Computed values

MgCdZnS3 (Imm2); PBEsol; hole mass (harmonic mean over directions) 0.466 m_e; shear modulus (Hill average) 21.59 GPa; Young's modulus (Hill average) 58.33 GPa; Poisson's ratio (Hill average) 0.351; longitudinal speed of sound in a polycrystal 5.008 km/s
Sc2GaAlN4 (P4/mmm); WC; volume 10 Å³/atom
NbAg2 (P6/mmm), pressure: 12 GPa; HSE06; theoretical band gap 0.0 eV
WAl (I4_1/amd); MS1; volume 15 Å³/atom
Ag2HgGeSe3Te (Cm), at 3 GPa; r2SCAN; lattice constant a 8.510 Å; lattice constant b 8.168 Å; lattice constant c 7.207 Å; density 6.855 g/cm³; mean distance to the nearest neighbour 2.472 Å; shortest distance from Ag to its first shell of neighbours 2.547 Å
La2PtPb3 (Imm2); HSE06; density of states within about 0.2 eV of the Fermi level 0.446 states/eV per atom
perovskite KMgF3 (Pm-3m); mBJ; theoretical band gap 10.7 eV
Si (P-62m); HISS (remark: doubtful: differences from other cells or methods may come from unequal k-meshes, smearings or other settings); density of states within about 0.2 eV of the Fermi level 0.361 states/eV per atom
NaGaGeSeS3 (P1); r2SCAN+D3(BJ)-ATM; theoretical smallest direct gap 3.035 eV
CaPdO3 (Cmcm); r2SCAN; volume 11 Å³/atom
La2CdSi (Pmmm); optB88-vdW; density of states within about 0.2 eV of the Fermi level 0.787 states/eV per atom
Cd2AlBiO6 (R3); PBEsol; lowest optical phonon at the zone centre (negative if imaginary) 86.98 cm⁻¹
Rb2ThPbSeS3 (Pm); SevenNet-0 (machine-learned potential) (remark: without LO-TO splitting); top optical phonon 258 cm-1
MgHg2Zn3Te6 (P3m1), -3.6% uniaxial strain along [0001]; PBEsol; energy relative to the unstrained cell 8.624 meV/atom; uniaxial stress, positive in tension -2.435 GPa
ZrRuCoAl (F-43m); rev-vdW-DF2; density of states within about 0.2 eV of the Fermi level 0.161 states/eV per atom; mean Fermi velocity 3.377 10⁵ m/s
Hf2RhAu3 (P4mm); RPA@r2SCAN; energy of formation -0.7 eV/atom
NiCuIn4 (I422); PET-OMat-S (machine-learned potential); volume 19 Å³/atom
SrSc2O4 (Fd-3m); PET-MAD-S 1.6 (machine-learned potential); mean lattice thermal conductivity at 300 K 7.497 W/(m K); mean lattice thermal conductivity at 300 K with a single isotope of each element 7.511 W/(m K)
Bi2Se3 (C2/m); rVV10; volume 30 Å³/atom; vs measured: Bi2Se3 (R-3m): volume 28.38 Å³/atom (diffraction)
Ta6W4CuRh (I4/mmm); PET-MAD-S 1.6 (machine-learned potential); shear modulus (Hill average) 69.66 GPa; Young's modulus (Hill average) 186.7 GPa; highest zone-centre vibration of the computed cell 185.1 cm⁻¹; energy of mixing from Ta3W2Cu and Ta3W2Rh in the P4/mmm structure -10.42 meV/atom; Poisson's ratio (Hill average) 0.340; longitudinal speed of sound in a polycrystal 4.140 km/s
LiSe (P-1); WC; volume 21 Å³/atom
NaAlSe2 (C2/c); PBEsol; energy of formation -1.0 eV/atom
ordered PbSbO2I0.5Br0.5 (Pm); r2SCAN+rVV10; energy of formation -1.4 eV/atom
Ni2NbPO7 (Cm); HSE06 (remark: not the ground state); mean distance from the Nb site to its 4 nearest neighbours 1.858 Å
Cs2SbOF5 (I4mm); PBEsol; mean electron mass 0.81 m_e
ordered Sn0.5Ge0.5O2 (P2_1/c); HSE06; density 7.275 g/cm³; mean distance to the nearest neighbour 1.909 Å; lattice constant a 4.878 Å; lattice constant b 4.883 Å; lattice constant c 4.901 Å; β of the conventional cell 93.28 °
BaMgGeSe4 (P4/nbm); r2SCAN; mean electron mass 0.46 m_e
Y3ScAg6 (Amm2); AM05 (remark: doubtful: it includes the strain energy of another functional's geometry); energy of formation -0.3 eV/atom
ordered BaMg0.5Cd1.5Ge2 (C222); PBEsol; energy of formation -0.4 eV/atom
ordered Cd0.2Zn0.8Se (R3m); r2SCAN+SOC; volume 24 Å³/atom
CuAl4Si (I41/amd); LDA; density of states within about 0.4 eV of the Fermi level 0.317 states/eV per atom
Nb6IrNi (Pm-3); HSE06 (remark: without LO-TO splitting); top optical phonon 318 cm-1